Within r²SCAN, Ba2CdTeO6 (R-3) is found to have a ΔE(VB1–VB2) of 0.00 eV.
Ba6P2NBr3 (C2/m) was studied in r²SCAN with spin–orbit coupling, where its spin-orbit-induced spin splitting in the valence band equals 0.00 meV, its VB spin-splitting coefficient α equals 0.00 eV Å, its SOC-induced conduction-band spin splitting equals 0.00 meV and its linear spin-splitting coefficient of the conduction band equals 0.00 eV Å.
Within r²SCAN, Cu$_4$GeLa$_2$Sn$_3$ (P-4m2, No. 115) is found to have an unscreened Drude plasma energy of 4.26 eV, a lowest bare plasma energy over all polarisations of 3.63 eV, a lowest plasmon energy of 13.37 eV, a Q$_{LSP}$ (−ε′/ε″) at 633 nm of 0.01, a solar absorptance of an opaque sample of 42 % and a visible light transmittance of a 10 nm film of 26 %.
O$_4$Se$_3$Sm$_4$ (Amm2, No. 38) was studied in r²SCAN, where its hole effective mass along the b axis equals 0.43 mₑ, its m$_h$* along a equals 0.56 mₑ and its hole effective mass along the c axis equals 3.1 mₑ.
Within r²SCAN, B$_4$MoTa (Immm, No. 71) is found to have an elastic constant C$_{44}$ of 199 GPa, an elastic constant C$_{55}$ of 190 GPa and an elastic constant C$_{66}$ of 238 GPa.
Within r²SCAN, C$_6$CuFeK$_2$N$_6$ (C2/m, No. 12) is found to have a computed band-gap energy of 1.1 eV.
Ag4Al3 (Cm) was studied in r²SCAN, where its real part of the dielectric function at 633 nm equals -20 and its imaginary part of the dielectric constant at a wavelength of 633 nm equals 19.
Rb$_3$MoF$_7$ (Cm) was studied in HSE06, where its computed band-gap energy equals 4.2 eV.
CaCe$_2$F$_4$S$_2$ (I4/mmm, No. 139) was studied in r²SCAN shifted to the HSE06 gap, where its ordinary index n$_o$ at 589 nm (E ⊥ c) equals 2.37 and its refractive index n in the crystallographic c direction at λ = 589 nm equals 1.98.
Within r²SCAN+rVV10 shifted to the HSE06 gap, LiBeInBr4 (P21/m) is found to have a photon energy at which the direct absorption coefficient reaches 1 μm⁻¹ of 4.48 eV, a computed onset energy in excess of the band gap E$_g$ of 0.30 eV, a photon energy at which the direct absorption coefficient reaches 10 μm⁻¹ of 4.59 eV, a coefficient of direct absorption for 589 nm light of 0.00 per μm and a photovoltaic efficiency limit of a 0.5 μm film from direct optical transitions of 0.0 %.
Within r²SCAN, Co$_2$RhZr$_3$ (P4/mmm, No. 123) is found to have a reflectance trough wavelength of 490 nm and a dip reflectance of 44 %.
Within r²SCAN shifted to the HSE06 gap, CaF$_6$RhTl (Imma, No. 74) is found to have a photon energy at which the direct absorption coefficient reaches 1 μm⁻¹ of 3.83 eV, a computed onset energy in excess of the band gap E$_g$ of 0.31 eV, a photon energy at which the direct absorption coefficient reaches 10 μm⁻¹ of 4.08 eV, a coefficient of direct absorption for 589 nm light of 0.00 per μm and a photovoltaic efficiency limit of a 0.5 μm film from direct optical transitions of 0.2 %.
Within r²SCAN, Au$_2$Mg$_3$Sc$_2$Zn (P-4m2, No. 115) is found to have an imaginary dielectric function ε$_2$ (interband only) at 0.5 eV of 36, an imaginary dielectric function ε$_2$ (interband only) at 0.75 eV of 62, an imaginary dielectric function ε$_2$ (interband only) at 1 eV of 45, an imaginary dielectric function ε$_2$ (interband only) at 1.25 eV of 29, an imaginary dielectric function ε$_2$ (interband only) at 1.5 eV of 18 and an imaginary dielectric function ε$_2$ (interband only) at 2 eV of 11.
Within r²SCAN, Al$_3$Au$_3$Sr (Pmmn, No. 59) is found to have a real part of the dielectric function at 633 nm of -12 and an imaginary part of the dielectric constant at a wavelength of 633 nm of 12.
Within r²SCAN, As$_3$GeHf$_6$P$_2$ (C2/m, No. 12) is found to have an average interband ε₂ between 800 and 2500 nm of 29.
BaMgGeS4 (Fdd2) was studied in r²SCAN+rVV10, where its ∂E$_g$/∂p equals -22.1 meV/GPa, its computed change in band gap per unit volumetric strain equals 0.84 eV, its computed direct-gap volume deformation potential a$_V$ equals 0.84 eV and its bulk modulus B equals 37.8 GPa.
Na$_6$O$_5$Po (I4mm, No. 107) was studied in r²SCAN shifted to the HSE06 gap, where its photon energy at which the direct absorption coefficient reaches 1 μm⁻¹ equals 3.23 eV, its computed onset energy in excess of the band gap E$_g$ equals 0.15 eV, its photon energy at which the direct absorption coefficient reaches 10 μm⁻¹ equals 3.30 eV, its coefficient of direct absorption for 589 nm light equals 0.00 per μm and its photovoltaic efficiency limit of a 0.5 μm film from direct optical transitions equals 2.5 %.
Within HSE06, Bi$_2$NpRb$_3$Te$_6$ (C2/m, No. 12) is found to have a computed direct band gap of 2.32 eV.
TeO3 (C2/m) was studied in HSE06, where its computed band-gap energy equals 3.9 eV. Experimentally, TeO3 (VF3-type rhombohedral (phase I, beta-TeO3), R-3c) has a band gap of 3.25 eV (powder).
Au$_2$InLa$_3$ (P4/mmm, No. 123) was studied in r²SCAN, where its mean Bader basin volume V$_{Bader}$ of La equals 23.9 Å^3, its mean Bader basin volume V$_{Bader}$ of Au equals 31.2 Å^3 and its mean Bader basin volume V$_{Bader}$ of In equals 34.9 Å^3.
Within r²SCAN, CaRhIrGa2 (I-4m2) is found to have a real part of the dielectric function at 633 nm of -2.1 and an imaginary part of the dielectric constant at a wavelength of 633 nm of 18.
Cu$_3$Mn$_3$Te$_8$ (R-3m, No. 166) was studied in r²SCAN, where its mean Bader basin volume V$_{Bader}$ of Cu equals 15.7 Å^3, its mean Bader basin volume V$_{Bader}$ of Mn equals 12.6 Å^3 and its mean Bader basin volume V$_{Bader}$ of Te equals 33.5 Å^3.
Within r²SCAN, Ag$_6$BaZn$_2$ (P4/mmm, No. 123) is found to have an imaginary dielectric function ε$_2$ (interband only) at 0.5 eV of 69, an imaginary dielectric function ε$_2$ (interband only) at 0.75 eV of 65, an imaginary dielectric function ε$_2$ (interband only) at 1 eV of 43, an imaginary dielectric function ε$_2$ (interband only) at 1.25 eV of 28, an imaginary dielectric function ε$_2$ (interband only) at 1.5 eV of 24 and an imaginary dielectric function ε$_2$ (interband only) at 2 eV of 8.8.
Within r²SCAN, La$_4$Rh$_7$Sb$_6$ (Im-3m, No. 229) is found to have a La 5d partial density of states at the Fermi level per eV per La atom of 0.47, a La 4f partial density of states at the Fermi level per eV per La atom of 0.035, a Rh 4d partial density of states at the Fermi level per eV per Rh atom of 0.77, a Sb 5s partial density of states at the Fermi level per eV per Sb atom of 0.044 and a Sb 5p partial density of states at the Fermi level per eV per Sb atom of 0.32.